DFT results

Q: What does r2SCAN give for Al$_{4}$Li$_{2}$Sr (space group R$\bar{3}$m, no. 166)?
A: The room-temperature resistivity is 34 μΩ-cm.

Task: estimate the PBEsol result for Li3IrPd2 (space group P-6m2).
Answer: room-temperature resistivity 5 μΩ-cm

In the lab, AlCV2 (P63/mmc) shows a resistivity of 80 μΩ cm (polycrystal, 295 K, four-probe).
Task: estimate the PBEsol result for AlCV$_{2}$ MAX phase (space group P6$_{3}$/mmc, no. 194).
Answer: room-temperature resistivity 16 μΩ-cm

Q: What does r2SCAN give for CuSn$_{2}$Zr (space group P4/nmm, no. 129)?
A: The room-temperature resistivity is 29 μΩ-cm.

Q: What does PBEsol give for Na$_{3}$Tl$_{2}$ (space group R$\bar{3}$m, no. 166)?
A: The room-temperature resistivity is 38 μΩ-cm.

Q: What does PBEsol give for Al$_{2}$Cu$_{2}$LiY (space group Cmmm, no. 65)?
A: The room-temperature resistivity is 18 μΩ-cm.

Task: estimate the r2SCAN result for BeNiSi (space group F$\bar{4}$3m, no. 216).
Answer: room-temperature resistivity 16 μΩ-cm

Q: What does r2SCAN give for Cd$_{2}$Pt$_{2}$Sr (space group I4/mmm, no. 139)?
A: The room-temperature resistivity is 12 μΩ-cm.

Task: estimate the r2SCAN result for CaGa$_{3}$Li (space group R$\bar{3}$m, no. 166).
Answer: room-temperature resistivity 59 μΩ-cm

Q: What does r2SCAN give for AuCa$_{2}$Pb (space group P4/mmm, no. 123)?
A: The room-temperature resistivity is 15 μΩ-cm.

Task: estimate the PBEsol result for CCdTi$_{2}$ (space group P6$_{3}$/mmc, no. 194).
Answer: room-temperature resistivity 18 μΩ-cm

Task: estimate the PBEsol result for MoPt2-type Pt$_{2}$V (space group Immm, no. 71).
Answer: room-temperature resistivity 13 μΩ-cm

Q: What does PBEsol give for Y3As2Te (space group P-3m1)?
A: The room-temperature resistivity is 19 μΩ-cm.

Task: estimate the PBEsol result for B$_{4}$IrV$_{3}$ (space group I$\bar{4}$m2, no. 119).
Answer: room-temperature resistivity 42 μΩ-cm

Task: estimate the r2SCAN result for BeZnZr (space group P6$_{3}$mc, no. 186).
Answer: room-temperature resistivity 33 μΩ-cm

In the lab, Ag2F (P-3m1) shows a resistivity of 90.9 μΩ cm (in the basal plane, 295 K, conductivity, along metallic layers).
Q: What does PBEsol give for silver subfluoride (Ag$_{2}$F)?
A: The room-temperature resistivity is 14 μΩ-cm.

Q: What does r2SCAN give for AsLaNi (space group P$\bar{6}$m2, no. 187)?
A: The room-temperature resistivity is 59 μΩ-cm.

Task: estimate the r2SCAN result for Ir$_{3}$P$_{2}$Sc$_{3}$Sn (space group P$\bar{6}$2m, no. 189).
Answer: room-temperature resistivity 33 μΩ-cm

Q: What does r2SCAN give for Be$_{2}$P$_{2}$Zn (space group P$\bar{3}$m1, no. 164)?
A: The room-temperature resistivity is 72 μΩ-cm.

Task: estimate the PBEsol result for Na$_{3}$Tl (space group I4/mmm, no. 139).
Answer: room-temperature resistivity 29 μΩ-cm

Q: What does r2SCAN give for B$_{2}$Co$_{3}$PTi$_{3}$ (space group P$\bar{6}$2m, no. 189)?
A: The room-temperature resistivity is 26 μΩ-cm.

Q: What does r2SCAN give for Rh$_{2}$ScTl (space group Fm$\bar{3}$m, no. 225)?
A: The room-temperature resistivity is 11 μΩ-cm.

Task: estimate the r2SCAN result for C$_{3}$Mo$_{2}$Th$_{2}$ (space group C2/m, no. 12).
Answer: room-temperature resistivity 43 μΩ-cm

Q: What does r2SCAN give for B$_{4}$MgTi (space group P6/mmm, no. 191)?
A: The room-temperature resistivity is 7 μΩ-cm.

Q: What does r2SCAN give for TlCa$_{2}$N (space group Cmcm)?
A: The room-temperature resistivity is 105 μΩ-cm.

Q: What does r2SCAN give for Ir$_{2}$LaSi$_{2}$ (space group I4/mmm, no. 139)?
A: The room-temperature resistivity is 16 μΩ-cm.

Task: estimate the r2SCAN result for ScTiB2C (space group R3m).
Answer: room-temperature resistivity 14 μΩ-cm

Q: What does PBEsol give for N$_{4}$Nb$_{3}$ (space group Amm2, no. 38)?
A: The room-temperature resistivity is 60 μΩ-cm.

Q: What does PBEsol give for Li$_{3}$PdSi (space group R3m, no. 160)?
A: The room-temperature resistivity is 13 μΩ-cm.

Task: estimate the PBEsol result for AlB2-type BaGa2 (space group P6/mmm).
Answer: room-temperature resistivity 118 μΩ-cm

Q: What does r2SCAN give for BaCu6P2 (space group P4/mmm)?
A: The room-temperature resistivity is 19 μΩ-cm.

Q: What does r2SCAN give for OsSb$_{2}$Zr$_{6}$ (space group P$\bar{6}$2m, no. 189)?
A: The room-temperature resistivity is 151 μΩ-cm.